Computed values

compound  symmetry  case  method  remark  result  measured
CeNi5  No. 191  -  r2SCAN meta-GGA  -  ΔHf -0.30 eV/atom  formation enthalpy -168 kJ/mol, or -0.291 eV per atom (by direct synthesis calorimetry)
PrSn2  No. 65  (110) slab  r2SCAN+rVV10  -  surface energy σ 0.96 J/m^2  -
Mn4C  No. 221  -  r2SCAN meta-GGA  -  bulk modulus B 103 GPa  -
Ti2NbSi  No. 86  -  r2SCAN meta-GGA  -  bulk modulus B 156 GPa  -
Ni2TiO4  No. 227  -  r2SCAN meta-GGA  -  shear modulus μ 73 GPa; E 195 GPa  -
Ba3MgO4  No. 38  -  diffusion Monte Carlo on cohesion (with LDA's fixed nodes, against r2SCAN)  -  diffusion Monte Carlo correction to the cohesive energy -0.12 eV/atom  -
Sm3Au3Bi4  I-43d  -  r2SCAN meta-GGA  4f levels left out  calculated Eg 0.56 eV  -
ZrGeO3  R-3  -  a photovoltaic cell's simulation (drift-diffusion, with HSE06's gap and AMSET on r2SCAN's bands)  -  η_cell under lamp irradiation 0 %  -
MnIr5  No. 10  -  r2SCAN meta-GGA  -  shear modulus μ 194 GPa; E 483 GPa  -
pyrochlore Y2Hf2O7  -  -  r2SCAN meta-GGA  -  theoretical density 7.51 g cm⁻³; E_hull (compound itself excluded from the hull) 34 meV/atom; cohesive energy Ec 7.55 eV/atom  -
HfZr2N4  Pnma  -  HSE06 hybrid DFT  -  Young's modulus E from the HSE06 hybrid functional 272 GPa; shear modulus μ 105.5 GPa; bulk modulus calculated with the HSE06 hybrid functional 216 GPa; isotropic aggregate Poisson's ratio 0.290  -
Sr3Mg2Al9  No. 71  -  r2SCAN meta-GGA  -  ΔHf -0.20 eV/atom  -
Li4Fe3AlO8  No. 115  -  HSE06 hybrid DFT  -  ΔHf -2.14 eV/atom  -
FeB-type ThSi  -  (102) slab  GGA-PBEsol  -  surface energy σ 1.41 J/m^2  -
ZrNi15Sn4  P4/mmm  (115) surface, no spin  r2SCAN meta-GGA  -  surface energy σ 1.69 J/m^2  -
NaScSi2O6  C2/c  -  the RPA on the volume (on PBEsol's orbitals)  -  V_RPA 11.41 Å3/atom  volume 11.38 Å³/atom (diffraction)
CaMn2SnO6  No. 146  -  the RPA on the spins' coupling (on r2SCAN+U's orbitals)  -  RPA energy difference ΔE = E(AFM) − E(FM) 6 meV per magnetic atom  -
CaMgF4  No. 36  -  r2SCAN meta-GGA  -  ΔHf -3.98 eV/atom  -
Al4SnO8  C2/m  -  r2SCAN meta-GGA  -  shear modulus μ 95 GPa; E 243 GPa  -
Ba2GeS4  No. 62  -  r2SCAN+rVV10  -  εs 15.4  -
tetragonal HfO2  -  -  HSE06 hybrid DFT  -  calculated Eg^dir 6.44 eV  HfO2 (monoclinic, P21/c): smallest direct gap 5.61 eV (powder, 300 K, diffuse reflectance)
Ag2MgSiTe4  No. 121  -  DD-r2SCANH with spin-orbit coupling  -  calculated Eg 1.43 eV  -
Sr3MgTa2O9  No. 164  (01-12) slab  r2SCAN meta-GGA  -  surface energy σ 1.16 J/m^2  -
gahnite (ZnAl2O4)  -  -  r2SCAN meta-GGA  -  ΔHf -2.90 eV/atom  formation enthalpy -493.6 kcal/mol (gahnite, 298 K)